First-principles data

HSE predicts that Cs2PbSn2Te4 [C2/m] has a calculated largest energy gap near the Fermi level of 1.103 eV and a calculated energy gap between occupied and unoccupied states of 1.103 eV. HISS gives monoclinic Sr2GeO4 (strontium orthogermanate) [No. 14] a calculated largest energy gap near the Fermi level of 6.466 eV and a calculated energy gap between occupied and unoccupied states of 6.466 eV. HISS predicts that a neutral Se interstitial in Sr3SeTe2 [P-3m1] (24-atom cell) has a calculated largest energy gap near the Fermi level of 2.821 eV and a calculated energy gap between occupied and unoccupied states of 2.821 eV. GGA-PBEsol gives SiCl2 [Pnma] a calculated largest energy gap near the Fermi level of 1.770 eV and a calculated energy gap between occupied and unoccupied states of 1.770 eV. HLE17 gives I_Te (2-fold site) in monoclinic Al5Sb3Te3 [No. 6] (1-in-9 replacement) a calculated largest energy gap near the Fermi level of 1.335 eV and a calculated energy gap between occupied and unoccupied states of 0.000 eV. HSE gives a neutral In vacancy (next to 4 P) in In5Ga3P6Sb2 [Fmm2] (32-atom cell) a calculated largest energy gap near the Fermi level of 0.902 eV and a calculated energy gap between occupied and unoccupied states of 0.000 eV. HSE predicts that Pb substituting for Sb in a sheet of ScSbSe3 (1 in 4) has a calculated largest energy gap near the Fermi level of 1.148 eV and a calculated energy gap between occupied and unoccupied states of 0.000 eV. HSE predicts that V_Pb⁰ (site 2 of 4) in triclinic lead tin zinc telluride (Pb4SnZnTe6) [No. 1] (36-atom simulation cell) has a calculated largest energy gap near the Fermi level of 0.584 eV and a calculated energy gap between occupied and unoccupied states of 0.000 eV. rev-vdW-DF2+U gives Au_Cu (site 2 of 2) in kesterite-type copper zinc tin sulfide (1-in-8 replacement) (remark: doubtful) a calculated largest energy gap near the Fermi level of 0.446 eV. CAM-B3LYP predicts that Ge_Si⁰ (site 1 of 4) in orthorhombic Si8C7Ge [No. 38] (32-atom simulation cell) has a calculated largest energy gap near the Fermi level of 4.009 eV and a calculated energy gap between occupied and unoccupied states of 4.009 eV. HSE predicts that monoclinic beryllium lead zinc sulfide (BePbZn6S8) [No. 8] has a calculated largest energy gap near the Fermi level of 1.536 eV and a calculated energy gap between occupied and unoccupied states of 1.536 eV. DSH gives Ge_Si in tetragonal silicon disulfide [No. 122] (1-in-16 replacement) a calculated largest energy gap near the Fermi level of 4.952 eV and a calculated energy gap between occupied and unoccupied states of 4.952 eV. TPSSh gives monoclinic intermetallic Rb3KZn2Sn2 [No. 6] a calculated largest energy gap near the Fermi level of 0.922 eV and a calculated energy gap between occupied and unoccupied states of 0.922 eV. HSE gives orthorhombic PtSiSb [No. 61] a calculated largest energy gap near the Fermi level of 0.462 eV and a calculated energy gap between occupied and unoccupied states of 0.462 eV. optB86b-vdW predicts that V_Pb⁰ (site 4 of 6) in trigonal Pb6SSe2Te3 [No. 156] (36-atom simulation cell) has a calculated largest energy gap near the Fermi level of 0.598 eV and a calculated energy gap between occupied and unoccupied states of 0.000 eV. HSEsol predicts that orthorhombic TlPO4 (thallium(III) phosphate) [No. 63] has a calculated largest energy gap near the Fermi level of 2.463 eV and a calculated energy gap between occupied and unoccupied states of 2.463 eV. TASK predicts that Ru substituting for Ti in TiS3 [P21/m] (1 in 8) has a calculated largest energy gap near the Fermi level of 1.045 eV and a calculated energy gap between occupied and unoccupied states of 1.045 eV. Measurements on undoped TiS3 (P21/m) find a band gap of 0.9 eV (77 K, photocurrent spectroscopy). MGGAC gives a neutral Os interstitial in Sr2OsH6 [Fm-3m] (72-atom cell) a calculated largest energy gap near the Fermi level of 1.152 eV and a calculated energy gap between occupied and unoccupied states of 0.019 eV. HSE gives Ta_Nb in orthorhombic KSrNb2O6F [No. 71] (1-in-8 replacement) a calculated largest energy gap near the Fermi level of 3.423 eV and a calculated energy gap between occupied and unoccupied states of 3.423 eV. HSE predicts that Ge_Si⁰ in monoclinic HfGe3Si2N8 [No. 12] (28-atom simulation cell) has a calculated largest energy gap near the Fermi level of 2.541 eV and a calculated energy gap between occupied and unoccupied states of 2.541 eV. sX-LDA gives Ta_Al in orthorhombic perovskite scandium aluminate (doped with 25% tantalum) a calculated largest energy gap near the Fermi level of 4.188 eV and a calculated energy gap between occupied and unoccupied states of 0.990 eV. HSE gives Bi substituting for S in CsGdS2 [P63/mmc] (1 in 16) (remark: doubtful) a calculated largest energy gap near the Fermi level of 0.885 eV and a total spin moment per cell of 55 μB. HSE gives V_Sr⁰ in triclinic SrBiAsO5 [No. 2] (32-atom simulation cell) a calculated largest energy gap near the Fermi level of 3.645 eV, a calculated energy gap between occupied and unoccupied states of 1.165 eV, a total spin moment per cell of 0.000 μB and a highest spin moment of any atom of 0.323 μB. HSE gives orthorhombic GeSiCSn [No. 24] a calculated largest energy gap near the Fermi level of 0.988 eV and a calculated energy gap between occupied and unoccupied states of 0.988 eV.